Q: What does HISS give for Mn4FePtCo4 [P4mm]?
A: The calculated band gap is 0.00 eV.

Q: What does DFT (r2SCAN) give for CdTiTeO6 [P-31c]?
A: The harmonic average of the effective mass of holes over crystal directions is 1.686 mₑ and the energy relative to the P312 ordering is -0.640 meV/atom.

Task: estimate the DFT (r2SCAN) result for ordered Na0.25Li0.75O [P-1] (P-1 order with 44% unlike pairs) (remark: doubtful: the cells may differ in a second way, such as a distortion that only some of them made, so their differences needn't come from the stated change).
Answer: calculated band gap 3.06 eV

Q: What does MS-B86bl give for BaOsFeO6 [P312] (remark: doubtful: the average over energy may be far from the value at the Fermi level itself, and can even change the other way)?
A: The DOS near EF (about ±0.4 eV) is 0.394 states/eV per atom and the electron spin polarization in an energy window around EF is -41.64 %.

Q: What does SevenNet-0 (machine-learned potential) give for ordered Mg0.25Hg0.75S0.25Te0.75 [R3m]?
A: The volume per atom is 33.9 Å^3/atom.

Task: estimate the optPBE-vdW result for Ta2ReTe3S3 [Cm].
Answer: DOS near EF (about ±0.2 eV) 0.351 states/eV per atom

Q: What does hybrid DFT (HSE06) give for ordered Hg0.5Zn0.5S0.875Se0.125 [P3m1]?
A: The calculated min. direct gap is 1.068 eV.

Q: What does DFT (LDA) give for AlP [P63/mmc]?
A: The volume per atom is 19.0 Å^3/atom.

Task: estimate the DFT (r2SCAN) result for PbGe3C2 [P3m1].
Answer: unit-cell edge length a 3.674 Å, cell length c 9.180 Å, mass density 6.951 g/cm³ and average nearest-neighbor distance 2.062 Å

Q: What does PET-OMAD-S (machine-learned potential) give for MgWSe4 [P2/c]?
A: The Voigt–Reuss–Hill shear modulus is 18.06 GPa, the VRH-averaged elastic modulus E is 48.81 GPa, the Poisson's ratio νH in the Hill approximation is 0.351, the speed of sound (longitudinal, polycrystalline) is 3.545 km/s, the transverse wave speed cT in a polycrystalline solid is 1.696 km/s and the θD from elastic constants is 199.4 K.

Task: estimate the DFT (r2SCAN) result for TiPtCo2 [P21/m].
Answer: DOS near EF (about ±0.2 eV) 0.656 states/eV per atom, electron spin polarization in an energy window around EF -28.82 % and largest on-site spin moment 1.761 μB

Task: estimate the DFT (PBEsol) result for SrGaTaO5 [C2/c].
Answer: harmonic average of the effective mass of holes over crystal directions 2.492 mₑ, Voigt–Reuss–Hill shear modulus 49.27 GPa, VRH-averaged elastic modulus E 129.0 GPa, Poisson's ratio νH in the Hill approximation 0.309 and speed of sound (longitudinal, polycrystalline) 5.289 km/s

In the lab, C18H15NO2 (P21) at ambient pressure shows a volume of 9.53 Å³/atom (193 K, diffraction).
Task: estimate the r²SCAN+D3(BJ) result for C18H15NO2 [P21] (at 1.5 GPa).
Answer: volume per atom 8.3 Å^3/atom

Task: estimate the r²SCAN+rVV10 result for Ge3Bi2S6 [R3m] (at 0.5 GPa).
Answer: volume per atom 22.5 Å^3/atom

Q: What does DFT (r2SCAN) give for lead(IV) oxide (PbO2) [Pnma] (-0.75% biaxial strain in the (010) plane)?
A: The maximum first-shell Pb–neighbour separation r_max is 2.319 Å and the εzz (z normal to the (010) plane) is 0.595 %.

Task: estimate the DFT (PBEsol) result for terbium monotelluride (TbTe) [Fm-3m] (-1% biaxial strain in the (110) plane) (remark: doubtful: the cells may be in different spin or electronic states, so their differences needn't come from the stated change).
Answer: εzz (z normal to the (110) plane) 0.929 %

Task: estimate the SevenNet-l3i5 (machine-learned potential) result for SrNiSi2 [Cmcm].
Answer: formation energy from the elements -0.51 eV per atom

Task: estimate the rVV10 result for C6H2B2Br2Se4 [P-1] (on the lattice of C6H2B2Cl2Se4).
Answer: calculated band gap 2.67 eV

In the lab, C3H9ClSi (P21/m) shows a volume of 11.72 Å³/atom (157 K, diffraction).
Task: estimate the PET-OMat-S+D3(BJ) (machine-learned potential) result for C3H9ClSi [P21/m].
Answer: volume per atom 10.9 Å^3/atom

Q: What does DFT (r2SCAN) give for CrPt4CoP [P4/mmm] (on the lattice of CrPt4PdP)?
A: The DOS near EF (about ±0.2 eV) is 0.612 states/eV per atom, the electron spin polarization in an energy window around EF is 51.27 % and the largest on-site spin moment is 3.142 μB.

Task: estimate the WC result for ordered Ga0.5In0.5As [Pmc21] (remark: doubtful: it includes the strain energy of another functional's geometry).
Answer: formation energy from the elements -0.23 eV per atom

Task: estimate the revTPSS result for Ni5Au [P4/mmm] (remark: doubtful: it includes the strain energy of another functional's geometry).
Answer: formation energy from the elements 0.10 eV per atom

Task: estimate the HLE17 result for Ca2WInO6 [Fm-3m] (remark: doubtful: the average over energy may be far from the value at the Fermi level itself, and can even change the other way).
Answer: DOS near EF (about ±0.2 eV) 0.801 states/eV per atom

Task: estimate the MACE-MPA-0 (machine-learned potential) result for Mn3Fe9NiPt2 [Cm].
Answer: lowest zone-centre optic mode frequency (negative when imaginary) 55.14 1/cm

Q: What does DFT (LDA) give for TiCoBi [F-43m]?
A: The volume per atom is 17.0 Å^3/atom.

Q: What does DFT (PBEsol) give for YTi2S4I [P4/mmm] (-1% biaxial strain in the (001) plane)?
A: The DOS near EF (about ±0.2 eV) is 0.495 states/eV per atom, the E_strain is 3.889 meV/atom and the mean biaxial stress (tension positive) is -2.407 GPa.

Task: estimate the TM result for L12 VRh3 (+0.8% biaxial strain in the (111) plane).
Answer: DOS near EF (about ±0.2 eV) 0.585 states/eV per atom, mean Fermi speed 4.796 10⁵ m/s, E_strain 2.980 meV/atom and mean biaxial stress (tension positive) 4.656 GPa

Task: estimate the DFT (PBEsol) result for Pb4Sn3Te7 [R3m] (-3.6% biaxial strain in the (0001) plane).
Answer: volume per atom 31.4 Å^3/atom

Task: estimate the DFT (PBEsol) result for Ti6TeS [Pm].
Answer: formation energy from the elements -0.63 eV per atom

Task: estimate the MACE-MPA-0 (machine-learned potential) result for ordered In0.4Al0.6As0.2P0.8 [R3m] (+0.8% biaxial strain in the (0001) plane).
Answer: volume per atom 23.7 Å^3/atom

Q: What does PET-OMAD-S (machine-learned potential) give for LaSn2BiO6 [R-3] (+1% uniaxial strain along [11-20])?
A: The volume per atom is 16.2 Å^3/atom.

Q: What does DFT (PBEsol) give for ScLuAl2O6 [P-3m1]?
A: The formation energy from the elements is -3.35 eV per atom.